With PBEsol, we obtain for ordered Ta0.5Nb0.5As0.5P0.5 in Imm2, no. 44 a N(E) within ~0.4 eV of E_F of 0.234 states/eV per atom.
Calculations on a bismuth dopant on a tin site in SnTiPb2O6 in P4mm, no. 99 (1 in 4) with PBE yield a total spin magnetic moment of the cell of 0.995 μB and a largest atomic spin magnetic moment of 0.241 μB.
With PBE, we obtain for a neutral vacant fluorine site in cubic CdF2 (24-atom cell) an average outward movement of the atoms coordinating the defect site of 0.069 Å and a maximum host-atom displacement of 0.182 Å.
Calculations on Pb3CdSe2Te2 in C2/m with PET-OMAD-S (machine-learned potential) yield a cell volume per atom of 29.2 Å³/atom.
Calculations on SnCuAg2 in Pmn2_1, no. 31 with LDA yield an E_form of 0.05 eV per atom.
Calculations on Bi substituting for Ti in HfZrTi2N4 in P-1 (1 in 8) with r²SCAN yield a N(E) within ~0.4 eV of E_F of 0.367 states/eV per atom.
Calculations on Ni2B in I4/mcm, no. 140 with PBE yield a cell volume per atom of 8.8 Å³/atom. In experiments on Ni2B (I4/mcm), the volume is 8.82 Å³/atom (diffraction).
With PBEsol, we obtain for a (0 1 0)-oriented γ-AlH3 surface (11.0 Å film) an IP of 6.18 eV.
Calculations on AgZr2 in I4/mmm, no. 139 with PET-MAD-S 1.6 (machine-learned potential) yield a cell volume per atom of 21.4 Å³/atom. In the lab, it shows a volume of 21.08 Å³/atom (diffraction).
Calculations on a (11-20)-oriented ordered CdSe0.5Te0.5 surface in R3m, no. 160 (6.7 Å film) with HSE06@PBE yield an electron affinity χ of 3.70 eV.
Calculations on Pb substituting for Al (site 1 of 2) in InGaAlAs3 in Pm (1 in 4) with LDA (remark: doubtful: it includes the strain energy of another functional's geometry) yield a substitution energy E_sub of 1.71 eV.
Calculations on a free-standing 2D crystal of SnHfTeSSe2 with LAK (remark: doubtful) yield an electron affinity χ of 5.52 eV.